| Compound | Space group | System | Method | Remark | Result | expt. |
|---|---|---|---|---|---|---|
| ZrNbO4F | P2221 | N substituting for O (next to 1 Nb), 1 in 16 | LDA | doubtful: it includes the strain energy of another functional's geometry | energy of substitution 5.19 eV | - |
| Sr<sub>2</sub>Ti<sub>2</sub>AsSbOF<sub>2</sub> | I4mm | (100) surface plane, film thickness 6.1 Å | r²SCAN | - | surface energy γ 1.09 J/m2 | - |
| ThNI | - | substitutional bromine on the iodine site in a sheet, with 25% bromine | HISS+SOC | - | conduction band minimum below the vacuum level 2.45 eV | - |
| NaLa<sub>2</sub>FeO<sub>6</sub> | R-3 | substitutional titanium on the lanthanum site, substituted fraction x = 1/6 | DD-r²SCANH | doubtful | theoretical widest DOS gap near the Fermi level E<sub>F</sub> 1.741 eV | - |
| CeTiGe | P4/nmm | (100) surface, 6.0 Å film | GGA-PBEsol | - | theoretical E<sub>g</sub> 0.00 eV | bulk CeTiGe (P4/nmm): band gap 0 eV (a metal, no gap) |
| Ca<sub>8</sub>As<sub>5</sub>S | I-4 | substitutional antimony on the arsenic site (site 2 of 2), substituted fraction x = 1/10 | PBEsol+D3(BJ) | - | density of states N(E) averaged over approximately E<sub>F</sub> ± 0.4 eV 0.456 states/eV per atom | - |
| In7As2Sb5 | P1 | Sn substituting for In (site 1 of 7), 1 in 14 | r²SCAN | doubtful | energy of substitution 0.82 eV | - |
| IrCo<sub>3</sub>Ni<sub>2</sub> | P3m1 | (11-20) surface plane, film thickness 3.8 Å | PBEsol+SOC | - | density of states N(E) averaged over approximately E<sub>F</sub> ± 0.2 eV 1.546 states/eV per atom; highest spin moment of any atom 1.917 μ_B; largest orbital moment magnitude on any atom 0.099 μ_B | - |
| V<sub>3</sub>Cr<sub>2</sub> | I4/mmm | (001) surface plane, film thickness 14.5 Å | r²SCAN | - | work function Φ 3.97 eV | - |
| Pd<sub>2</sub>Pt<sub>7</sub>AuAg | Cm | - | GGA-PBEsol | - | density of states N(E) averaged over approximately E<sub>F</sub> ± 0.4 eV 1.299 states/eV per atom; energy relative to the composition-weighted average of Pd<sub>2</sub>Au<sub>8</sub>Ag and Pd<sub>2</sub>Pt<sub>8</sub>Ag in their C2/m forms 25.33 meV per atom | - |
| RhPd5 | Cmmm | (010) surface, 5.8 Å film | GGA-PBEsol | - | density of states N(E) averaged over approximately E<sub>F</sub> ± 0.2 eV 2.191 states/eV per atom | - |
| Hf1 S2 Se2 Ta1 | #8 | nanosheet, 2 layers thick | HSE06+D3(BJ) | - | theoretical E<sub>g</sub> 0.00 eV | - |